{"compound": "triclinic AuIrF6", "space_group": "P-1, no. 2", "method": "DFT-r2SCAN", "cell volume per atom [A^3/atom]": 14.2}
{"compound": "RbScTiO4", "space_group": "I-4", "method": "DFT-HSE06", "calculated band gap E_g [eV]": 5.80}
{"compound": "cubic Zr3Ag", "space_group": "Pm-3n, no. 223", "method": "DFT-r2SCAN", "formation energy per atom [eV/atom]": -0.01}
{"compound": "rhombohedral BeMoN2", "space_group": "R3m, no. 160", "method": "HSE06, on the structure from r2SCAN, of the electrons alone, at long wavelengths", "refractive index n (HSE06)": 3.323, "HSE06 birefringence": 1.172}
{"compound": "cubic KTlNi2Cl6", "space_group": "Fm-3m, no. 225", "method": "r2SCAN+rVV10", "cell volume per atom [A^3/atom]": 21.8}
{"compound": "Ca2La2O2S3", "space_group": "R-3m", "method": "r2SCAN+rVV10", "net magnetic moment μ [μB per atom]": 0.00}
{"compound": "rhombohedral NaErS2", "space_group": "R-3m, no. 166", "method": "rev-vdW-DF2", "remark": "4f moments left out", "net magnetic moment μ [μB per atom]": 0.00}
{"compound": "orthorhombic HgH2 (mercury(II) hydride)", "space_group": "Cmc21, no. 36", "method": "rev-vdW-DF2", "formation energy per atom [eV/atom]": 0.35}
{"compound": "hexagonal NaAs4O6Br", "space_group": "P6mm, no. 183", "method": "rev-vdW-DF2", "cell volume per atom [A^3/atom]": 18.4, "observed": "NaAs4O6Br (Pnma): volume 16.65 Å³/atom (diffraction)"}
{"compound": "hexagonal CaMg2F6", "space_group": "P63/mcm, no. 193", "method": "DFT-HSE06", "calculated minimum direct band gap [eV]": 9.51}
{"compound": "phi-AgIn2", "space_group": "I4/mcm", "method": "DFT-r2SCAN", "net magnetic moment μ [μB per atom]": 0.00}
{"compound": "hexagonal FrTaCl6", "space_group": "P63mc, no. 186", "method": "HSEsol", "net magnetic moment μ [μB per atom]": 0.00}
{"compound": "orthorhombic HfNiOsB", "space_group": "Pmma, no. 51", "method": "DFT-r2SCAN", "formation energy per atom [eV/atom]": -0.67}
{"compound": "tetragonal K2PdI6", "space_group": "I4/mmm, no. 139", "method": "HSE06 with spin-orbit coupling", "ΔE_g (smallest vertical gap minus band gap, HSE06 with SOC) [eV]": 0.50, "HSE06 band gap reduction due to spin-orbit coupling [eV]": 0.20}
{"compound": "tetragonal NbOS", "space_group": "P4/nmm, no. 129", "method": "r2SCAN+rVV10", "ρ [g cm⁻³]": 6.03, "energy relative to competing phases [meV/atom]": 295, "crystal binding energy relative to isolated atoms [eV/atom]": 6.02, "electronic DOS g(E_F) [per eV per atom]": 0.44}
{"compound": "monoclinic ordered PdI2.5Br0.5", "space_group": "Cc, no. 9", "method": "r2SCAN+rVV10", "ρ [g cm⁻³]": 6.08, "energy relative to competing phases [meV/atom]": 18, "crystal binding energy relative to isolated atoms [eV/atom]": 2.43}